Calculated properties

| compound | space group | observed | functional | remark | formation energy from the elements [eV/atom] |
|---|---|---|---|---|---|
| double perovskite Ho₂NiO₆Ru | - | - | PBE+U | - | -2.69 |
| trigonal Mo₂SSeTe₂ | No. 156 | - | TPSS | doubtful: it includes the strain energy of another functional's geometry | -0.47 |
| tetragonal CNNbW | No. 119 | - | PET-OMat-S (machine-learned potential) | - | -0.25 |
| trigonal MgSSeZn | No. 156 | - | r²SCAN | doubtful: it includes the strain energy of another functional's geometry | -1.25 |
| NaYF4 | R-3m | NaYF4 (alloy, P-6): formation enthalpy = -2311 kJ/mol (298 K, oxide melt solution calorimetry) | rVV10 | - | -3.82 |
| Mo3TiS5Se3 | P3m1 | - | PET-OMAD-S (machine-learned potential) | doubtful: it includes the strain energy of another functional's geometry | -0.75 |
| cubic Cr₆GaPb | No. 200 | - | SCAN | doubtful: it includes the strain energy of another functional's geometry | 0.48 |
| hexagonal NZr | No. 194 | NZr (Fm-3m): formation enthalpy = -365.5 kJ/mol (298 K) | PET-OMat-S (machine-learned potential) | - | -1.77 |
| orthorhombic C₄GdLuRu₂ | No. 51 | - | PBE+U | - | -0.11 |
| orthorhombic LiNbO₃ | No. 62 | LiNbO3 (hexagonal, R3c): formation enthalpy = -1365.2 kJ/mol (298 K) | MS2 | doubtful: it includes the strain energy of another functional's geometry | -2.51 |
| B20 NiSi | No. 198 | NiSi (Pnma): formation enthalpy = -89.6 kJ/mol (298 K) | PBE | - | -0.40 |
| orthorhombic O₃Sn₂ | No. 63 | - | r²SCAN+rVV10 | doubtful: it includes the strain energy of another functional's geometry | -1.65 |
| tetragonal O₆Pb₂TiZr | No. 107 | - | revPBE | doubtful: it includes the strain energy of another functional's geometry | -2.23 |
| orthorhombic Fe₁₀GdSi₂ | No. 71 | - | PBE+U | - | -0.23 |
| tetragonal S₂W | No. 136 | S2W (P63/mmc): formation enthalpy = -259.4 kJ/mol (thermochemical tables) | PBE | doubtful: it includes the strain energy of another functional's geometry | -0.38 |
| tetragonal HfS₈Zr₃ | No. 121 | - | AM05 | doubtful: it includes the strain energy of another functional's geometry | -1.39 |